Simulation summary

formula & space group & method & result & experiment \\
\hline
InAlSnF6 & Cm, #8 & r2SCAN+rVV10 & per-atom electron population of the occupied In(5s) states 1.8; centre of gravity of the occupied In 5s states with respect to the top of the valence band -0.78 eV; per-atom electron population of the occupied In(5p) states 0.5; centre of gravity of the occupied In 5p states with respect to the top of the valence band -4.24 eV; per-atom electron population of the occupied Al(3p) states 0.5; centre of gravity of the occupied Al 3p states with respect to the top of the valence band -5.79 eV & - \\
NaSm2IrO6 & P21/c & DFT-r2SCAN & cell volume per atom 12.6 Å³ per atom & volume 12.66 Å³/atom (294 K, diffraction) \\
HfPd6Sn & P4/mmm & DFT-r2SCAN & average Bader volume of Hf 12.3 Å^3; average Bader volume of Pd 16.5 Å^3; average Bader volume of Sn 15.8 Å^3 & - \\
CaLaPt8B2 & P6/mmm, #191 & DFT-r2SCAN & plasma frequency ωp 3.85 eV; √⟨v_F²⟩ 5.43 ×10⁵ m/s; resistivity–mean free path product (ρλ) 20.2 ×10⁻¹⁶ Ω m²; smallest principal plasma frequency 2.99 eV; maximum plasma energy ħω_p 5.16 eV; resistivity scaling figure of merit ρλ for the best axis 12.2 ×10⁻¹⁶ Ω m² & - \\
La5YP6 & C2/m, #12 & r2SCAN+rVV10 & maximum ρλ over the transport axes 864 ×10⁻¹⁶ Ω m² & - \\
C8H7KO2S & P21/c, #14 & r2SCAN+rVV10 & average Bader volume of K 20.3 Å^3; average Bader volume of H 6.3 Å^3; average Bader volume of C 9.9 Å^3; average Bader volume of O 15.7 Å^3; average Bader volume of S 32.4 Å^3 & - \\
NaPtAlO4 & Imma, #74 & DFT-r2SCAN & bulk elastic modulus 151 GPa & - \\
C16H14N2OS2 & C2, #5 & r2SCAN+rVV10 shifted to the HSE06 gap & refractive index n along [010] at λ = 589 nm 1.88; n (λ = 589 nm, E at 7° to a) 1.92; index of refraction at 589 nm almost perpendicular to the ab-plane 2.55 & - \\
CaPb3Br8 & R-3m, #166 & r2SCAN shifted to the HSE06 gap + spin-orbit coupling & ordinary refractive index at 589 nm 2.29; refractive index n in the crystallographic c direction at λ = 589 nm 2.17 & - \\
GeH3Cl & Cmc21 & r2SCAN+rVV10 shifted to the HSE06 gap & direct-transition absorption onset at α = 1 × 10⁴ cm⁻¹ 6.15 eV; calculated absorption edge offset above Eg 0.18 eV; direct-transition absorption onset at α = 10 × 10⁴ cm⁻¹ 6.56 eV; direct absorption coefficient at 589 nm 0.00 per μm; ideal solar cell efficiency for a 0.5 μm thick absorber with direct absorption only 0.0 % & - \\
YMg5Ni2 & Immm & DFT-r2SCAN & per-atom electron population of the occupied Y(4d) states 2.3; occupied Y 4d band center relative to the Fermi level -1.71 eV; per-atom electron population of the occupied Ni(3d) states 9.1; occupied Ni 3d band center relative to the Fermi level -1.59 eV & - \\
TaMoS4 & Pm & r2SCAN+rVV10 shifted to the HSE06 gap & n(589 nm, E ⊥ ab) 2.51; real part of the refractive index for E ∥ a at 589 nm 3.05; refractive index n along [010] at λ = 589 nm 3.36 & - \\